Computed values

- CuIr2Ta (space group P4/mmm): DFT (r2SCAN) theoretical density 18.20 g/cm3, mean nearest-neighbor separation 2.687 Å, lattice parameter a 3.997 Å, lattice constant c 3.593 Å, mean bond length between the Ir site and its 12 nearest neighbours 2.733 Å
- Ag2CuSr3As3 (space group R32), at 6 GPa: DFT (r2SCAN) density of electronic states g(E) within roughly 0.2 eV on either side of the Fermi level 0.132 states/eV per atom
- Ga2AsSb (space group Pmm2): PET-OMAD-S (machine-learned potential) θD from the mean sound velocity 266.3 K
- Mg2CaH6 (space group P4/mmm), +1.6% biaxial strain in the (110) plane: DFT (PBEsol) lowest ω_opt(Γ) (< 0 if imaginary) 134.1 cm-1, one-third of the trace of the high-frequency dielectric tensor 4.032, polarization-averaged long-wavelength refractive index 2.008
- Zn2MgAs2 (space group P-3m1), on the lattice of MgZn2P2: HLE17 theoretical minimum vertical band gap 1.680 eV
- RhMn2Ge (space group P4/mmm): hybrid DFT (HSE06) density of electronic states g(E) within roughly 0.2 eV on either side of the Fermi level 0.442 states/eV per atom, electron spin polarization in an energy window around EF 8.17 %, highest spin moment of any atom 4.230 μB
- BiRb2CsF6 (space group R3), -1% biaxial strain in the (0001) plane: PET-MAD-S 1.6 (machine-learned potential) strain-induced change in total energy 0.600 meV atom⁻¹, average in-plane stress (tensile positive) -0.394 GPa
- In4AsP3 (space group Pm-3m), +2% uniaxial strain along [110]: OFR2 theoretical energy gap 0.00 eV
- CuAl2-type In2Ag: TM density of electronic states g(E) within roughly 0.2 eV on either side of the Fermi level 0.395 states/eV per atom
- CoBa2SbO6 (space group Fm-3m): r2SCAN-L (remark: not the ground state) mean atomic volume 13.3 Å³ per atom
- 6H-SiC, +1% biaxial strain in the (10-10) plane: DFT (r2SCAN) (remark: without LO-TO splitting) ω_max(Γ) 933 cm-1; vs observed: unstrained SiC (3C (zinc blende), F-43m): highest zone-centre phonon 797.5 cm⁻¹ (292 K, FTIR reflectance)
- TiGa2Al (space group I4/mmm): WC density of electronic states g(E) within roughly 0.2 eV on either side of the Fermi level 0.409 states/eV per atom, ⟨vF⟩ 4.879 10⁵ m/s
- Li2BeSi (space group F-43m): DFT (LDA) mean atomic volume 11.1 Å³ per atom
- Au3Ir (space group I4/mmm): DFT (PBEsol) θD from the mean sound velocity 191.1 K
- ZrCaGeO5 (space group C2/c), -0.8% biaxial strain in the (001) plane: DFT (r2SCAN) theoretical energy gap 4.59 eV
- GaInPSb (space group P3m1), -2% biaxial strain in the (0001) plane: DFT (r2SCAN) strain perpendicular to the (0001) plane 0.966 %